Computed values

| Formula | Space group | System | Functional | Result | observed |
|---|---|---|---|---|---|
| Ba₂Fe₂OS₂F₂ | I4/mmm | uniaxially strained by -2.4% along [001] | PBEsol | cell length a 4.068 angstrom; unit-cell edge length c 18.64 angstrom; density 5.431 g/cm³; mean nearest-neighbour distance 2.400 angstrom; minimum first-shell coordination distance d_min of S 2.571 angstrom; maximum first-shell S–neighbour separation r_max 2.571 angstrom | unstrained Ba2Fe2OS2F2 (I4/mmm): a = 4.124, c = 19.088 Å (diffraction) |
| NbVO₅ | Cm | +1.6% equibiaxial strain in (001) | PBEsol | cell length a 12.50 angstrom; lattice parameter b 3.760 angstrom; unit-cell edge length c 3.924 angstrom; density 4.032 g/cm³; mean nearest-neighbour distance 1.781 angstrom; minimum first-shell coordination distance d_min of Nb 1.797 angstrom | - |
| IrPtO₄ | Cmmm | uniaxially strained by -2% along [100] | PBE | cell length a 6.306 angstrom; lattice parameter b 6.470 angstrom; unit-cell edge length c 3.236 angstrom; density 11.35 g/cm³; mean nearest-neighbour distance 1.978 angstrom; minimum first-shell coordination distance d_min of O 1.971 angstrom | - |
| EuPdIn₄ | Cmcm | - | PBE+U | cell length a 4.651 angstrom; lattice parameter b 17.34 angstrom; unit-cell edge length c 7.460 angstrom | a = 4.548 Å (X-ray diffraction, on the paper's own axes) |
| WMoS2Se2 | P3m1 | -2.4% biaxial strain in the (0001) plane | PBE+D3(BJ) | cell length a 3.137 angstrom; unit-cell edge length c 12.56 angstrom; density 7.787 g/cm³; mean nearest-neighbour distance 2.433 angstrom; minimum first-shell coordination distance d_min of S 2.389 angstrom; maximum first-shell S–neighbour separation r_max 2.397 angstrom | - |
| In₄TeSeS₂ | Pm | -0.75% equibiaxial strain in (001) | PBEsol | cell length a 4.567 angstrom; lattice parameter b 4.081 angstrom; unit-cell edge length c 11.02 angstrom; density 5.904 g/cm³; mean nearest-neighbour distance 2.602 angstrom; minimum first-shell coordination distance d_min of Te 2.818 angstrom | - |
| Mg₂GeSiN₄ | Pc | - | LDA | cell length a 5.049 angstrom; lattice parameter b 5.352 angstrom; unit-cell edge length c 8.212 angstrom; density 3.889 g/cm³; mean nearest-neighbour distance 1.832 angstrom; β (conventional cell) 127.8 deg | - |
| CaMn₂Si₄O₁₂ | C2 | - | r2SCAN | cell length a 9.492 angstrom; lattice parameter b 8.638 angstrom; unit-cell edge length c 5.353 angstrom; density 3.552 g/cm³; mean nearest-neighbour distance 1.685 angstrom; β (conventional cell) 104.6 deg | - |
| RuNi₂Ga | Fm3̄m | under an applied pressure of 12 GPa | PBE | cell length a 5.751 angstrom; density 10.06 g/cm³; mean nearest-neighbour distance 2.490 angstrom; minimum first-shell coordination distance d_min of Ga 2.490 angstrom; maximum first-shell Ga–neighbour separation r_max 2.490 angstrom; volume strain εV -5.425 % | - |
| NaCr4F13 | I-4 | - | PBE+U | cell length a 9.135 angstrom; unit-cell edge length c 4.976 angstrom | - |
| ScBiFe₂O₆ | R3 | ferromagnetic | PBEsol | cell length a 5.282 angstrom; unit-cell edge length c 13.65 angstrom; density 6.973 g/cm³; mean nearest-neighbour distance 1.988 angstrom | - |
| Ga3Al5N3As5 | Cm | - | PBEsol | cell length a 23.38 angstrom; lattice parameter b 3.811 angstrom; unit-cell edge length c 6.635 angstrom; density 4.277 g/cm³; mean nearest-neighbour distance 2.145 angstrom; β (conventional cell) 92.03 deg | - |
| Pt₃Bi₂Se₂ | I2₁3 | - | PBE | cell length a 8.677 angstrom; density 11.81 g/cm³; mean nearest-neighbour distance 2.571 angstrom; minimum first-shell coordination distance d_min of Pt 2.464 angstrom; maximum first-shell Pt–neighbour separation r_max 2.464 angstrom | a = 8.493 Å (powder X-ray diffraction) |
| In3GaPSb2As | Pmm2 | - | PBEsol | cell length a 4.331 angstrom; lattice parameter b 8.725 angstrom; unit-cell edge length c 6.159 angstrom; density 5.448 g/cm³; mean nearest-neighbour distance 2.578 angstrom; minimum first-shell coordination distance d_min of Ga 2.540 angstrom | - |
| TaNbW₂O₈ | Cmm2 | -2% equibiaxial strain in (010) | r2SCAN | cell length a 6.831 angstrom; lattice parameter b 7.039 angstrom; unit-cell edge length c 5.576 angstrom; density 9.533 g/cm³; mean nearest-neighbour distance 1.973 angstrom; minimum first-shell coordination distance d_min of O 1.890 angstrom | - |
| 4H-SiC | - | -0.8% equibiaxial strain in (0001) | PBEsol | cell length a 3.055 angstrom; unit-cell edge length c 10.10 angstrom; density 3.263 g/cm³; mean nearest-neighbour distance 1.874 angstrom; minimum first-shell coordination distance d_min of Si 1.873 angstrom; maximum first-shell Si–neighbour separation r_max 1.893 angstrom | unstrained SiC (4H, P63mc): a = 3.08 Å (may contain about 1 at% Al, X-ray diffraction), density 3.21 g/cm³ |
| Ni₆BSn₂ | P6̄2m | - | PBE | cell length a 6.542 angstrom; unit-cell edge length c 3.084 angstrom; density 8.723 g/cm³; mean nearest-neighbour distance 2.282 angstrom | - |
| h-MgO | P63/mmc | -2.4% biaxial strain in the (11-20) plane | PBE | cell length a 3.479 angstrom; unit-cell edge length c 4.129 angstrom; density 3.017 g/cm³; mean nearest-neighbour distance 2.033 angstrom; minimum first-shell coordination distance d_min of Mg 2.033 angstrom; maximum first-shell Mg–neighbour separation r_max 2.064 angstrom | unstrained MgO (periclase, Fm-3m): density 3.6 g/cm³ (298 K) |
| Ga₃AlP₃As | Cm | +1.5% equibiaxial strain in (010) | PBEsol | cell length a 13.09 angstrom; lattice parameter b 3.857 angstrom; unit-cell edge length c 6.838 angstrom; density 3.947 g/cm³; mean nearest-neighbour distance 2.383 angstrom; minimum first-shell coordination distance d_min of Al 2.383 angstrom | - |
| Co₃Ni₂Si₁₀ | C2/m | - | PBEsol | cell length a 6.529 angstrom; lattice parameter b 3.766 angstrom; unit-cell edge length c 15.54 angstrom; density 5.049 g/cm³; mean nearest-neighbour distance 2.285 angstrom; β (conventional cell) 98.19 deg | - |
| Zr₂Ta₅C₇ | C2/m | uniaxially strained by -1.6% along [001] | PBEsol | cell length a 10.59 angstrom; lattice parameter b 3.191 angstrom; unit-cell edge length c 9.384 angstrom; density 12.33 g/cm³; mean nearest-neighbour distance 2.212 angstrom; minimum first-shell coordination distance d_min of Zr 2.238 angstrom | - |
| gamma-Ag₃SI | - | - | PBE | cell length a 6.968 angstrom; unit-cell edge length c 8.592 angstrom; density 6.654 g/cm³; mean nearest-neighbour distance 2.657 angstrom | a = 6.904, c = 8.456 Å (diffraction); Ag3SI (β, Pm-3m): density 6.86 g/cm³ (single crystal, measured density) |
| Sc₂AlInN₄ | Pmm2 | -0.8% equibiaxial strain in (001) | PBEsol | cell length a 3.113 angstrom; lattice parameter b 4.436 angstrom; unit-cell edge length c 6.251 angstrom; density 5.535 g/cm³; mean nearest-neighbour distance 2.160 angstrom; minimum first-shell coordination distance d_min of N 2.112 angstrom | - |
| Cu₂Sb₂Te₅ | P3̄m1 | - | PBE+D3(BJ) | cell length a 4.035 angstrom; unit-cell edge length c 16.27 angstrom; density 7.299 g/cm³; mean nearest-neighbour distance 2.842 angstrom | - |
| ScBi2FeO6 | R3 | +1% biaxial strain in the (0001) plane | PBEsol | cell length a 5.700 angstrom; unit-cell edge length c 13.95 angstrom; density 7.802 g/cm³; mean nearest-neighbour distance 2.065 angstrom; minimum first-shell coordination distance d_min of Bi 2.279 angstrom; maximum first-shell Bi–neighbour separation r_max 2.512 angstrom | - |
| VMo₂Si₆ | Fmmm | +1.5% equibiaxial strain in (100) | PBE | cell length a 4.500 angstrom; lattice parameter b 7.973 angstrom; unit-cell edge length c 13.75 angstrom; density 5.539 g/cm³; mean nearest-neighbour distance 2.606 angstrom; minimum first-shell coordination distance d_min of V 2.609 angstrom | - |
| FeCo₂NiB₄ | Pm | - | LDA | cell length a 3.870 angstrom; lattice parameter b 3.029 angstrom; unit-cell edge length c 5.056 angstrom; density 7.725 g/cm³; mean nearest-neighbour distance 1.932 angstrom; β (conventional cell) 90.99 deg | - |
| NaScSe2O6 | Pnma | - | r2SCAN | cell length a 12.77 angstrom; lattice parameter b 5.506 angstrom; unit-cell edge length c 8.156 angstrom; density 3.729 g/cm³; mean nearest-neighbour distance 1.818 angstrom; minimum first-shell coordination distance d_min of Se 1.698 angstrom | a = 12.807, b = 5.465, c = 8.141 Å (298 K, diffraction, on the paper's own axes) |
| Nb₃VSe₈ | P3m1 | - | PBE+D3(BJ) | cell length a 3.399 angstrom; unit-cell edge length c 24.32 angstrom; density 6.559 g/cm³; mean nearest-neighbour distance 2.566 angstrom; minimum first-shell coordination distance d_min of Se 2.495 angstrom; maximum first-shell Se–neighbour separation r_max 2.594 angstrom | - |
| Ba₄Cu₂O₃S₃ | Cm | - | PBE | cell length a 15.63 angstrom; lattice parameter b 4.004 angstrom; unit-cell edge length c 8.965 angstrom; density 5.095 g/cm³; mean nearest-neighbour distance 2.342 angstrom; β (conventional cell) 107.5 deg | - |
| GeSiO4 | Cmmm | +1% biaxial strain in the (001) plane | PBEsol | cell length a 6.123 angstrom; lattice parameter b 6.190 angstrom; unit-cell edge length c 2.770 angstrom; density 5.211 g/cm³; mean nearest-neighbour distance 1.816 angstrom; minimum first-shell coordination distance d_min of O 1.797 angstrom | - |
| KGaSe₂ | I4̄2d | +0.8% equibiaxial strain in (001) | r2SCAN | cell length a 7.334 angstrom; unit-cell edge length c 8.612 angstrom; density 3.825 g/cm³; mean nearest-neighbour distance 2.638 angstrom; minimum first-shell coordination distance d_min of Ga 2.421 angstrom; maximum first-shell Ga–neighbour separation r_max 2.421 angstrom | - |